crystal; space group; case; theory; remark; computed E_g^dir [eV]; lab value
CaI2; P-3m1; -; r²SCAN; -; 4.77; -
lawrencite (FeCl₂); -; -; r²SCAN; -; 0.81; -
monoclinic B₄C; Cm; based on the r2SCAN crystal structure; DD-r2SCANH; -; 4.40; B4C (R-3m): band gap 2.09 eV (optical measurements)
cubic SrTiO₃; -; -; HSEsol; -; 3.72; smallest direct gap 3.75 eV (cubic perovskite)
Mg2Si; Fm-3m; on the r2SCAN structure; HLE17; -; 2.35; smallest direct gap 2.17 eV
trigonal CaZn₂N₂; P3̄m1; based on the r2SCAN crystal structure; r2SCANh; -; 1.79; band gap 1.8 eV (trigonal P-3m1, powder, 300 K, diffuse reflectance)
tetragonal CaC₂; I4/mmm; -; HSE; -; 3.78; -
sulvanite Cu₃NbS₄; -; -; HSEsol; -; 3.17; -
hexagonal LiBa₄Ta₃O₁₂; P6₃mc; -; HSE06, corrected for spin-orbit coupling; -; 4.66; -
delafossite AgInO2; R-3m; on the r2SCAN structure; mBJ; -; 2.40; smallest direct gap 3.0 eV (3-layer polytype, powder, diffuse reflectance)
half-Heusler HoNiSb; -; -; GGA-PBEsol; 4f levels left out; 1.26; -
K3SmGa3B12S12I; P6322; on the r2SCAN structure; B3LYP; 4f levels left out; 3.90; optical gap 2.35 eV (diffuse reflectance)
9R-BaRuO₃; -; -; HSEsol; -; 1.49; -
1T-GeI₂; -; at the r2SCAN+rVV10 geometry; HSE; -; 2.62; band gap 2.59 eV (optical measurement)
rhombohedral CsGeBr₃; -; at the r2SCAN+rVV10 geometry; r2SCAN0; -; 2.30; -
orthorhombic RbPSe₆; Pca2₁; at the r2SCAN+rVV10 geometry; DD-RSH-CAM with spin-orbit coupling; -; 3.04; -
monoclinic Ga₄SnSe₇; Pc; -; HSE06, corrected for spin-orbit coupling; -; 2.51; band gap 2.55 eV
BeBr2; Ibam; -; B3LYP; it relaxed far from the starting structure; 6.91; -
Ba2V4Te3O18; C2/c; on the r2SCAN structure; DD-r2SCANH with spin-orbit coupling; -; 5.20; -
tetragonal perovskite PbTiO₃; -; based on the r2SCAN crystal structure; HLE17; -; 2.86; -
orthorhombic Ba₂InSbSe₅; Cmc2₁; -; vdW-DF3-opt2; -; 1.09; -
rhombohedral NaBO₂; R3̄c; -; BEEF-vdW; -; 4.35; -
Ba3Bi2TeO9; P-3c1; on the r2SCAN structure; r2SCANh; -; 3.32; -
Sr2CdGe2OS6; P-421m; on the r2SCAN structure; DD-r2SCANH with spin-orbit coupling; -; 4.47; band gap 3.62 eV (optical)
CoP₃ skutterudite; -; -; r2SCANh; -; 0.51; -
tetragonal Cd₁₂Ge₁₇B₈O₅₈; P4̄; based on the r2SCAN crystal structure; r2SCANh; -; 3.77; -
orthorhombic CsYCdSe₃; Cmcm; at the r2SCAN+rVV10 geometry; LC-ωPBE; -; 7.78; optical gap 2.54 eV (for light along the 11.1 Å axis, at an unstated temperature, by optical absorption, on a single crystal)
calcite-type GaBO₃; -; -; r2SCANh; -; 6.14; -
rock-salt CdO; -; -; r2SCAN+rVV10; -; 1.50; smallest direct gap 2.28 eV
Ba5Ta4O15; P-3m1; on the r2SCAN structure; CAM-B3LYP; -; 7.66; -
zircon-type HoPO₄; -; -; HSE06+D3; 4f levels left out; 8.23; -
orthorhombic Bi₂I₄O₁₃; P2₁2₁2₁; based on the r2SCAN crystal structure; CAM-B3LYP; -; 7.42; -